Calculated properties

Within r2SCAN+rVV10, Cl3 Ti1 [C2/m] is found to have a calculated smallest valence-to-conduction band separation at the same k-point of 0.15 eV.
Within HSE06, Au1 Na1 Te1 [Cmcm] is found to have a calculated smallest valence-to-conduction band separation at the same k-point of 2.55 eV.
Mg4Co2PtO8 [I4/mmm] was studied in r2SCAN+U, where its calculated smallest valence-to-conduction band separation at the same k-point equals 2.84 eV.
Within r²SCAN, Co1 S1 [Cccm] is found to have a calculated smallest valence-to-conduction band separation at the same k-point of 0.35 eV.
BaYAgTe3 [Cmcm] was studied in HSE06, where its calculated smallest valence-to-conduction band separation at the same k-point equals 1.66 eV.
As1 K1 Mn4 Se3 [Pm] was studied in r²SCAN, where its calculated smallest valence-to-conduction band separation at the same k-point equals 0.84 eV.
K2O [Fd-3m] was studied in HSE06, where its calculated smallest valence-to-conduction band separation at the same k-point equals 1.13 eV, its volumetric mass density equals 0.81 g/cc and its energy above the lowest-energy combination of other phases equals 229 meV atom⁻¹. Experiment gives K2O (cubic, Fm-3m) a density of 2.32 g/cm³ (293 K, listed as specific gravity).
tavorite-type LiAl(PO$_{4}$)F was studied in HSE06, where its calculated smallest valence-to-conduction band separation at the same k-point equals 8.19 eV.
α-Fe$_{2}$O$_{3}$ [R-3c] was studied in HSE06+D3, where its calculated smallest valence-to-conduction band separation at the same k-point equals 3.43 eV and its volumetric mass density equals 5.36 g/cc. As measured, it has a smallest direct gap of 2.58 eV (corundum, photoelectrochemical spectral response) and a density of 5.24 g/cm³ (α, mineral).
Within HSE06, Cd1 Li2 Te5 Y2 [R3m] is found to have a calculated smallest valence-to-conduction band separation at the same k-point of 2.31 eV, a volumetric mass density of 4.84 g/cc and an energy above the lowest-energy combination of other phases of 28 meV atom⁻¹.
CaIrO3-type NaMgF$_{3}$ was studied in HSE06, where its calculated smallest valence-to-conduction band separation at the same k-point equals 9.36 eV.
Within r2SCANh, NiAs-type MnSe [P63/mmc] is found to have a calculated smallest valence-to-conduction band separation at the same k-point of 2.65 eV and a volumetric mass density of 5.54 g/cc. Experimentally, MnSe (F-43m) has a band gap of 3.4 eV (film). Experimentally, MnSe (Fm-3m) has a density of 5.55 g/cm³ (288 K).
Cu1 Li1 Lu2 Te4 [P3m1] was studied in HSE06, where its calculated smallest valence-to-conduction band separation at the same k-point equals 2.39 eV.
Within r2SCANh, In1 La1 S3 [Pnma] is found to have a calculated smallest valence-to-conduction band separation at the same k-point of 2.09 eV, a volumetric mass density of 5.26 g/cc and an energy above the lowest-energy combination of other phases of 24 meV atom⁻¹. In the lab, In1 La1 S3 (orthorhombic, Pbam) shows a density of 4.58 g/cm³ (X-ray density).
Bi3 Rb1 Te6 Tl2 [P-3m1] was studied in HSE06, where its calculated smallest valence-to-conduction band separation at the same k-point equals 0.86 eV.
Bi2 Cl1 Np1 O6 [P-3m1] was studied in r2SCAN+rVV10, where its calculated smallest valence-to-conduction band separation at the same k-point equals 0.85 eV.
I2 Mo2 O5 Sr3 [I4/mmm] was studied in HSE06, where its calculated smallest valence-to-conduction band separation at the same k-point equals 2.48 eV.
Within HSEsol, Al1 Si1 Te4 Tl1 [I222] is found to have a calculated smallest valence-to-conduction band separation at the same k-point of 1.90 eV, a volumetric mass density of 5.52 g/cc and an energy above the lowest-energy combination of other phases of -12 meV atom⁻¹.
Within r2SCAN+U, Co2 Mn1 O6 W1 [R3] is found to have a calculated smallest valence-to-conduction band separation at the same k-point of 2.30 eV.
γ-PdCl$_{2}$ was studied in HSE06, where its calculated smallest valence-to-conduction band separation at the same k-point equals 2.46 eV.
Ba1 H1 K2 Sb1 [P4/mmm] was studied in HSEsol, where its calculated smallest valence-to-conduction band separation at the same k-point equals 1.16 eV, its calculated band gap with SOC equals 0.80 eV, its volumetric mass density equals 3.71 g/cc and its energy above the lowest-energy combination of other phases equals 20 meV atom⁻¹.
Within PBE0, Ba1 Cd2 O6 W1 [R3] is found to have a calculated smallest valence-to-conduction band separation at the same k-point of 4.79 eV and a volumetric mass density of 7.70 g/cc.
Within r2SCAN+U, Rb3Co4O8 [C2] is found to have a calculated smallest valence-to-conduction band separation at the same k-point of 1.29 eV.
Cr1 F1 O3 Ti1 [Cc] was studied in PBE, where its calculated smallest valence-to-conduction band separation at the same k-point equals 1.22 eV.
Mg1 O7 S2 [C2] was studied in HSE06, where its calculated smallest valence-to-conduction band separation at the same k-point equals 7.73 eV, its volumetric mass density equals 2.32 g/cc and its energy above the lowest-energy combination of other phases equals 32 meV atom⁻¹.
Within r²SCAN, Li1 Ni1 Si1 Y1 [F-43m] is found to have a calculated smallest valence-to-conduction band separation at the same k-point of 1.10 eV.
Ba1 Bi1 K1 [F-43m] was studied in HSE06, where its calculated smallest valence-to-conduction band separation at the same k-point equals 1.73 eV.
Na5La6O6Br13 [Cmm2] was studied in HSE06, where its calculated smallest valence-to-conduction band separation at the same k-point equals 1.31 eV.
Within HSE06, Ba2CdZnO2S2 [I-4m2] is found to have a calculated smallest valence-to-conduction band separation at the same k-point of 2.71 eV.
Within r2SCAN+rVV10, ordered BaMn$_{2}$Sb$_{0.5}$P$_{1.5}$ [P4mm] is found to have a calculated smallest valence-to-conduction band separation at the same k-point of 0.19 eV.
matlockite-type BaBrF was studied in HSE06, where its calculated smallest valence-to-conduction band separation at the same k-point equals 6.07 eV. Experiment gives BaBrF (P4/nmm) a band gap of 8.3 eV (excitation spectrum threshold).
Within r2SCAN+rVV10, Bi1 Br1 Mn1 O2 [P4mm] is found to have a calculated smallest valence-to-conduction band separation at the same k-point of 0.70 eV.